crystal  space group  functional  E$_f$ [eV per atom]  measured
trigonal SrZnO$_2$ (strontium zinc oxide)  No. 152  r2SCAN  -2.30  -
Ca2Sn3O8  P63mc  r2SCAN  -2.27  -
rhombohedral Sr$_6$BiAlB$_6$O$_{18}$  No. 148  r2SCAN  -2.93  -
monoclinic Zr$_3$Ca$_2$O$_8$  No. 12  r2SCAN  -3.57  -
orthorhombic BaMn$_3$P$_3$O$_{12}$  No. 74  r2SCAN+U  -2.61  -
CaFeV(P2O7)2  P1  r2SCAN+U  -2.56  -
orthorhombic WTiO$_4$  No. 65  r2SCAN+U  -2.63  -
tetragonal Hf$_3$Se$_2$  No. 139  r2SCAN+rVV10  -1.08  -
monoclinic SnCdCu$_2$Se$_3$S  No. 8  r2SCAN  -0.47  -
monoclinic CoSO$_4$·H$_2$O  No. 15  r2SCAN+U  -1.43  formation enthalpy = -1199 kJ/mol for CoH2SO5, or -1.381 eV/atom (298.15 K, compiled experimental value)
orthorhombic Sn$_2$ZnO$_5$  No. 63  r2SCAN  -1.73  -
rhombohedral gadolinium chromium borate  -  r2SCAN+U  -2.75  -
triclinic GaSe$_2$  No. 2  r2SCAN+rVV10  -0.49  -
rhombohedral Ni$_2$YSbO$_6$  No. 146  r2SCAN+U  -2.09  -
rhombohedral SmTlSe$_2$  No. 166  r2SCAN+rVV10  -1.60  -
trigonal ordered In$_{0.25}$Ga$_{0.75}$N  No. 156  r2SCAN  -0.45  -